Task: estimate the vdW-DF3-opt1 result for Sc4Ta4Sn3Ge (scandium tantalum tin germanide) in I4mm.
Answer: cell volume per atom 20.3 Å³/atom

Task: estimate the PET-OMat-S (machine-learned potential) result for ZnSc4C2S in P-6m2.
Answer: cell volume per atom 16.5 Å³/atom

Q: What does DFT-r2SCAN give for ZrNbSe4 (zirconium niobium selenide) in I-4m2 (uniaxial strain ε = -1% along [001])?
A: The cell volume per atom is 24.0 Å³/atom.

Task: estimate the DFT-r2SCAN result for Ca2ScO3 (calcium scandium oxide) in Immm.
Answer: cell volume per atom 12.6 Å³/atom

Task: estimate the DFT-r2SCAN result for Cs2K2ZnP2 in R-3m (+0.75% biaxial strain in the (11-20) plane).
Answer: cell volume per atom 39.1 Å³/atom

Q: What does DFT-r2SCAN give for Cs2NiF5 in P4/mmm?
A: The cell volume per atom is 20.8 Å³/atom.

Q: What does SevenNet-l3i5 (machine-learned potential) give for Sc3AlN4 in I4/mmm (+0.5% biaxial strain in the (001) plane)?
A: The cell volume per atom is 11.0 Å³/atom.

Task: estimate the DFT-PBEsol result for Ag2SiSTe2 in Cmc21.
Answer: cell volume per atom 25.9 Å³/atom

Q: What does DFT (LDA) give for Zr4PdAu in P4/mmm?
A: The cell volume per atom is 19.4 Å³/atom.

Task: estimate the PET-MAD-S 1.6 (machine-learned potential) result for intermetallic Ta2W4Ti in R-3m.
Answer: cell volume per atom 16.5 Å³/atom

Task: estimate the PET-MAD-S 1.6 (machine-learned potential) result for intermetallic ZrNbZn in I4mm.
Answer: cell volume per atom 18.3 Å³/atom

Q: What does SevenNet-0+D3(BJ) (machine-learned potential) give for TaAs (tantalum arsenide) in I41md?
A: The cell volume per atom is 17.1 Å³/atom.

Task: estimate the PET-MAD-S 1.6 (machine-learned potential) result for AgIn5Te8 (silver indium telluride) in P-42m.
Answer: cell volume per atom 35.7 Å³/atom

Q: What does DFT-r2SCAN give for KTlO2 (potassium thallium oxide) in R3m?
A: The cell volume per atom is 15.9 Å³/atom.

Q: What does DFT-PBEsol give for Sr2BiCl in R-3m?
A: The cell volume per atom is 34.1 Å³/atom.

Task: estimate the SCAN+rVV10 result for intermetallic SrAgBi in I41md.
Answer: cell volume per atom 30.4 Å³/atom
When SrAgBi (P63/mmc) is measured, the volume is 29.10 Å³/atom (diffraction).